Task: estimate the PBEsol result for tetragonal MgTaAu₆ (space group P4/mmm).
Answer: density of states within about 0.2 eV of the Fermi energy 0.630 states/eV per atom

Task: estimate the r²SCAN result for cubic perovskite BaBiO₃.
Answer: Poisson's ratio (Voigt–Reuss–Hill average) 0.274, aggregate compressional wave velocity VP 5.156 km/s, vt (polycrystal) 2.875 km/s and elastic-constant Debye temperature TD 372.9 K

Task: estimate the HSE06 result for Ni2AgSn (space group Ama2) (at 6 GPa).
Answer: density of states within about 0.2 eV of the Fermi energy 0.393 states/eV per atom

Task: estimate the DD-r2SCANH result for orthorhombic Rb₂PdF₃Cl (space group Amm2).
Answer: calculated Eg^dir 6.177 eV

Q: What does HSE06+D3 give for cubic CH₄ (space group I4̄3m)?
A: The calculated Eg^dir is 9.453 eV and the median energy of optical excitations is 13.92 eV.

Task: estimate the r2SCAN+D3(BJ) result for triclinic CH₈N₄O₄Se (space group P1̄).
Answer: volume 9.0 Å^3/atom

Task: estimate the SevenNet-l3i5 (machine-learned potential) result for AuBiF6 (space group Fm-3m).
Answer: second-order elastic constant C11 75.39 GPa, second-order elastic constant C12 76.60 GPa and second-order elastic constant C44 6.25 GPa

Task: estimate the r²SCAN result for AcCd2BiO6 (space group R3) (-3.6% biaxial strain in the (0001) plane).
Answer: effective mass of electrons 0.30 m_e

Task: estimate the HSE06 result for fcc Rh.
Answer: density of states within about 0.2 eV of the Fermi energy 0.877 states/eV per atom and average Fermi velocity 8.123 10⁵ m/s

Experiment gives C10H4O2S4 (P-1) a volume of 12.97 Å³/atom (173 K, diffraction).
Q: What does r2SCAN+D3(BJ) give for triclinic C₁₀H₄O₂S₄ (space group P1̄)?
A: The volume is 12.7 Å^3/atom.

Task: estimate the WC result for cubic HfZrIrCo (space group F4̄3m) (remark: not the ground state).
Answer: net spin moment 0.31 μB per atom

Task: estimate the r2SCAN+D3(BJ) result for triclinic HfSnSe₄ (space group P1̄).
Answer: density of states within about 0.4 eV of the Fermi energy 0.247 states/eV per atom

Q: What does optB86b-vdW give for orthorhombic FeCoMn (space group Pnma)?
A: The density of states within about 0.4 eV of the Fermi energy is 1.264 states/eV per atom.

Q: What does HSE06@PBE give for a 2D sheet of GeSb₂Te₄ (uniaxial strain εxx = +2%, x ∥ shortest lattice vector) (remark: doubtful)?
A: The VBM depth below vacuum is 5.23 eV.

Q: What does PET-OMat-S (machine-learned potential) give for tetragonal NaPrRuH₆ (space group P4₂/mmc)?
A: The bulk modulus B is 54 GPa.

Task: estimate the r²SCAN result for trigonal Ti₂CoNi₂Si₄ (space group P3̄m1).
Answer: formation energy per atom -0.54 eV/atom